Calculations on the (201) surface of MgZr4N5 (C2/m) with DFT (r2SCAN) yield a work function of 2.80 eV.
With DFT (r2SCAN), we obtain for Ir2Zn2B (Cmcm) a net moment of 0.00 μB/atom.
Calculations on ReCs3N3 (#14) with an optimally tuned hybrid (PBE-based, with a spin-orbit correction) yield a calculated excess of the least direct gap over the band gap, by the optimally tuned hybrid of 0.01 eV.
With a hydrogen-like model (on r2SCAN's band mass), we obtain for C on the B site in wurtzite BP (remark: a hydrogen-like estimate) a defect's donor level by HSE06, below the conduction-band bottom of 0.06 eV and a defect's deepest level by HSE06, from the nearer band edge of 0.06 eV.
With hybrid DFT (HSE06), we obtain for Zr4O5N2 (#108) a volume of 11.8 Å³/atom.
Calculations on the (01-12) face of In4Sc2O9 (#165) with G0W0 from r2SCAN, with the vacuum from r2SCAN yield an electron affinity by G0W0 at the most stable face of 2.99 eV and an ionisation energy by G0W0 at the most stable face of 7.35 eV.
Calculations on a S interstitial in Sn2Nb3TiC2 (#156) with DFT (r2SCAN) yield a binding energy of one added S atom of -2.60 eV, a volume that one added S atom takes up of 24.3 Å³ and a change of the cell's net moment with one S atom added of 0.00 μB.
Calculations on ZrLaSbO6 (#149) (without spin polarization) with DFT (r2SCAN) yield an energy of formation of -2.93 eV/atom.
Calculations on Cs3SrCu4S8O32 (#1) with r2SCAN+U yield an energy of formation of -1.57 eV/atom.
Calculations on SnHgCuAgSe4 (#82) with r2SCANh yield an energy of formation of -0.34 eV/atom.
Calculations on InCd2Cu2 (#164) with DFT (r2SCAN) yield a density of 8.48 g/cm³, an energy above competing phases of 22 meV/atom, a cohesive energy of 2.48 eV/atom and a states at Fermi level of 0.24 per eV per atom.
Calculations on β-Ti3Au (Pm-3n) with DFT (r2SCAN) yield a density of 8.59 g/cm³, an energy above competing phases of -112 meV/atom, a cohesive energy of 4.76 eV/atom and a states at Fermi level of 0.85 per eV per atom.
With HSEsol, we obtain for Bi8Ni8MoY7 (#216) a net moment of 0.12 μB/atom.
Calculations on orthorhombic PtSi with DFT (r2SCAN) yield an energy of formation of -0.69 eV/atom. Experiment gives it a formation enthalpy of -120 kJ/mol (298.15 K).
With r2SCAN+rVV10, we obtain for the (112) surface of BaGaBi2 (I4/mmm) a work function of 3.33 eV.
Calculations on La2CuInS5 (Pnma) with DFT (r2SCAN) yield a density of 5.26 g/cm³, an energy above competing phases of -12 meV/atom and a cohesive energy of 4.91 eV/atom.